{"compound": "cubic Rb2NaBeF6", "space_group": "Fm-3m", "method": "mBEEF", "remark": "doubtful: the average over energy may be far from the value at the Fermi level itself, and can even change the other way", "density of electronic states g(E) within roughly 0.2 eV on either side of the Fermi level [states/eV per atom]": 1.429}
{"compound": "hexagonal diamond Si", "system": "biaxially strained by +3% in the (10-10) plane", "method": "PET-OMAD-S (machine-learned potential)", "volume per atom [Å3/atom]": 20.9, "lab value": "unstrained Si (Fd-3m): volume = 20.02 Å³/atom (diffraction)"}
{"compound": "tetragonal InCu2SiS4", "space_group": "I-42m", "method": "DFT (r2SCAN)", "volume per atom [Å3/atom]": 19.8}
{"compound": "trigonal Y2Pt3PdSi2", "space_group": "P3m1", "method": "rev-vdW-DF2", "remark": "doubtful: it includes the strain energy of another functional's geometry", "formation energy per atom [eV/atom]": -1.01}
{"compound": "monoclinic Y2ScPt6Pd3", "space_group": "C2/m", "system": "+1.5% biaxial (010) strain at constant perpendicular cell length", "method": "PET-MAD-S 1.6 (machine-learned potential)", "remark": "without LO-TO splitting", "highest Γ-point phonon frequency [cm^-1]": 200}
{"compound": "trigonal CuAu", "space_group": "P-3m1", "method": "DFT (r2SCAN)", "formation energy per atom [eV/atom]": 0.05, "lab value": "CuAu (P4/mmm): formation enthalpy = -18 kJ/mol (320 K)"}
{"compound": "orthorhombic Ca2MgAsSb", "space_group": "Cmc21", "system": "P = 2 GPa", "method": "DFT-PBEsol", "remark": "doubtful", "static ε_r": 16.4}
{"compound": "MgZn2Se3", "space_group": "I-4m2", "method": "DFT (r2SCAN)", "formation energy per atom [eV/atom]": -1.04}
{"compound": "tetragonal Ti3HfCN3", "space_group": "P4mm", "method": "DFT (r2SCAN)", "ρ_ab (phonon-limited, 300 K) [micro-ohm cm]": 27.26, "phonon resistivity ρ_ph parallel to c at T = 300 K [micro-ohm cm]": 95.87, "λ": 0.821, "electron mean free path λ (300 K) [nm]": 2.973}
{"compound": "trigonal ordered InP0.5As0.25Sb0.25", "space_group": "P3m1", "method": "DFT-PBEsol", "volume per atom [Å3/atom]": 28.3}
{"compound": "rhombohedral Hf2Cr3Mn", "space_group": "R-3m", "system": "+1.2% uniaxial deformation along [11-20]", "method": "AM05", "volume per atom [Å3/atom]": 14.1}
{"compound": "NbCr2C2", "space_group": "R-3m", "system": "+0.75% uniaxial strain along [1-100]", "method": "DFT (r2SCAN)", "mean transverse normal strain [%]": -0.190}
{"compound": "LT-TiPtGe", "system": "biaxially strained by +1.5% in the (110) plane", "method": "N12-SX", "calculated E_g^dir [eV]": 2.473}
{"compound": "orthorhombic TaCo2Cu", "space_group": "Immm", "method": "DFT-PBEsol", "density of electronic states g(E) within roughly 0.4 eV on either side of the Fermi level [states/eV per atom]": 0.537, "highest phonon frequency at q = 0 for the cell used in the calculation [cm^-1]": 270.1}
{"compound": "tetragonal Zr2AgAl", "space_group": "P4/mmm", "system": "+1.5% uniaxial deformation along [110]", "method": "DFT-PBEsol", "lowest zone-center optical phonon frequency (negative if imaginary) [cm^-1]": 112.0}
{"compound": "orthorhombic PdSiSO2", "space_group": "Pmma", "system": "P = 4 GPa", "method": "AM05+U+SOC", "density of electronic states g(E) within roughly 0.2 eV on either side of the Fermi level [states/eV per atom]": 0.099}